DFT results

When trigonal MoHfN2 (P-3m1) (+1.6% (11-20) biaxial strain, out-of-plane dimension fixed) is calculated with r²SCAN, the calculated VBM–CBM gap is 0.00 eV. When alpha-CdSO4 (+2% biaxial strain parallel to (100)) is calculated with HSE06@PBE, the calculated VBM–CBM gap is 4.88 eV. We ran GGA-PBEsol on tetragonal Cd3Mg3Sb4 (P-42m) (at a pressure of 3 GPa) and found that its calculated VBM–CBM gap is 0.00 eV. We ran GW (G₀W₀@PBE) on tetragonal NbNO (I4_1md) and found that its calculated VBM–CBM gap is 1.81 eV. In experiments on NbNO (P21/c), the band gap is 2.1 eV (film). We ran optB88-vdW on monoclinic Ni4SiGe3 (Pm) (under +3.6% shear between [001] and [010]) and found that its calculated VBM–CBM gap is 0.00 eV. We ran r²SCAN on delta-InNi and found that its calculated VBM–CBM gap is 0.00 eV. When cubic GeFe2O4 (Fd-3m) (at a pressure of 6 GPa) is calculated with GGA-PBEsol, the calculated VBM–CBM gap is 0.00 eV. In the lab, GeFe2O4 (spinel, Fd-3m) at ambient pressure shows an optical gap of 2.3 eV (single crystal, approximate, optical absorption edge). When hexagonal AlN (P-6m2) is calculated with GW (G₀W₀@PBE), the calculated VBM–CBM gap is 0.98 eV. When AlN (2H wurtzite, P63mc) is measured, the band gap is 6.3 eV (direct). When rhombohedral ZnMgO2 (R-3m) (+1% axial strain in the [11-20] direction) is calculated with HSE06+D3(BJ), the calculated VBM–CBM gap is 4.00 eV. In the lab, ZnMgO2 (alloy, P63mc) shows a band gap of 4.5 eV (film). When tetragonal OsCrO6 (P4/mbm) (-1% biaxial strain parallel to (001)) is calculated with r²SCAN, the calculated VBM–CBM gap is 0.00 eV. When rhombohedral CdK4P2 (R-3m) (+1.6% axial strain in the [11-20] direction) is calculated with r²SCAN, the calculated VBM–CBM gap is 1.14 eV. We ran MS2 on monoclinic AlIn2Sc2N5 (Cm) and found that its calculated VBM–CBM gap is 2.21 eV. When As2Se3 (C2/m) (+2% biaxial strain in the (100) plane) is calculated with HSE06@PBE (remark: doubtful), the calculated VBM–CBM gap is 0.85 eV. In experiments on unstrained As2Se3 (amorphous), the optical gap is 1.8 eV (approximate). When monoclinic Ga2Sc3N5 (C2/m) (-2.25% biaxial strain parallel to (100)) is calculated with GGA-PBEsol, the calculated VBM–CBM gap is 0.64 eV. When orthorhombic InZn8Y2Li (Pmmm) is calculated with GGA-PBE, the calculated VBM–CBM gap is 0.00 eV. We ran GW (G₀W₀@PBE) on orthorhombic TaYO4 (Cmmm) and found that its calculated VBM–CBM gap is 4.28 eV. Experiment gives TaYO4 (P2/c) an optical gap of 5.1 eV (at an unstated temperature, from absorption and luminescence, on a powder). When trigonal MoTaHfC3 (P3m1) (under +4.5% shear between [1-100] and [11-20]) is calculated with r²SCAN, the calculated VBM–CBM gap is 0.00 eV. When GeSi3O8 (Immm) (+3% biaxial strain in the (010) plane, other dimensions held) is calculated with HSE06@PBE, the calculated VBM–CBM gap is 4.85 eV. When tetragonal PbTiO3 (P4mm) (+1% biaxial strain in the (001) plane) is calculated with GW (G₀W₀@LDA), the calculated VBM–CBM gap is 3.51 eV. We ran HSEsol on monoclinic SnPbF4 (P2_1) and found that its calculated VBM–CBM gap is 4.23 eV. In experiments on SnPbF4 (fluorite, Fm-3m), the band gap is 3.5 eV (quenched to room temperature). We ran GGA-PBE on TiWAl (P-6m2) (at 7.5 GPa) and found that its calculated VBM–CBM gap is 0.00 eV. When monoclinic AlGa3O6 (Cm) (+1% axial strain in the [010] direction) is calculated with GGA-PBEsol, the calculated VBM–CBM gap is 2.61 eV. Measurements on Al0.5Ga1.5O3 (alloy, monoclinic beta, C2/m) find a band gap of 5.15 eV (film, XPS energy loss onset). When wurtzite GaP (P6_3mc) is calculated with MS2, the calculated VBM–CBM gap is 1.78 eV. Measurements on GaP (P63mc) find a band gap of 2.19 eV (nanostructure, film, 10 K, photoluminescence excitation). When TaW3Si8 (Immm) is calculated with GGA-PBE, the calculated VBM–CBM gap is 0.00 eV. When 1T-HfSe2 is calculated with GGA-PBEsol, the calculated VBM–CBM gap is 0.20 eV. Experimentally, it has a band gap of 1.31 eV (20 K, transmittance and thermoreflectance). We ran HSE06@PBE on SiSbAsO7 (P63) (at 5 GPa) and found that its calculated VBM–CBM gap is 4.04 eV. When a 2D sheet of Sn2ZrHfTe8 (+0.75% in-plane biaxial strain) is calculated with r²SCAN, the calculated VBM–CBM gap is 0.00 eV. When cubic In2CuLi (F-43m) is calculated with LDA, the calculated VBM–CBM gap is 0.00 eV. We ran GGA-PBE on AgNbO2S (Ima2) and found that its calculated VBM–CBM gap is 1.11 eV. We ran GGA-PBE on rhombohedral GaBP2 (R3m) (-0.5% axial strain in the [0001] direction) and found that its calculated VBM–CBM gap is 0.44 eV. When trigonal CrTaN2 (P3m1) (spin-unpolarized) is calculated with WC, the calculated VBM–CBM gap is 0.00 eV. We ran GGA-PBEsol on monoclinic Al2Ga3AsSb4 (Cm) and found that its calculated VBM–CBM gap is 0.42 eV.